DFT results

In experiments on unstrained SiC (α, hexagonal, P63mc), the hole mass is 1 m_e. r2SCAN+rVV10 gives hexagonal silicon carbide (space group P-6m2, no. 187) (-1% uniaxial strain along [1-100]) (remark: doubtful) a hole mass (harmonic mean over directions) of 0.758 m_e.

MACE-MPA-0 (machine-learned potential) gives Ba3GeS4 (space group Pm-3m) a longitudinal speed of sound in a polycrystal of 4.400 km/s, a transverse speed of sound in a polycrystal of 2.464 km/s and an elastic Debye temperature of 260.1 K.

GGA-PBE gives trigonal Fe2Mn (space group P-3m1, no. 164) a volume of 11.3 Å³/atom.

optB88-vdW gives orthorhombic CuIn (space group Imma, no. 74) a computed band gap of 0.00 eV.

MACE-MPA-0 (machine-learned potential) predicts that tetragonal Cr4CuO8Zn (space group I-4m2, no. 119) (+1.2% biaxial strain in the (100) plane) (remark: doubtful) has an energy relative to the unstrained cell of 2.255 meV/atom and a mean in-plane stress, positive in tension of 2.821 GPa.

DFT-LDA predicts that trigonal S3SeSnTi (space group P3m1, no. 156) has a formation energy of -0.82 eV/atom.

vdW-DF2 gives tetragonal Cl2F2K2Mg (space group I4/mmm, no. 139) a mean electron effective mass of 0.51 m_e.

Measurements on ThO2 (Fm-3m) find a highest zone-centre phonon of 465.7 cm⁻¹ (Raman). GGA-PBEsol predicts that ThO2 (space group Pnma) (remark: without LO-TO splitting) has a highest zone-center phonon frequency of 595 cm-1.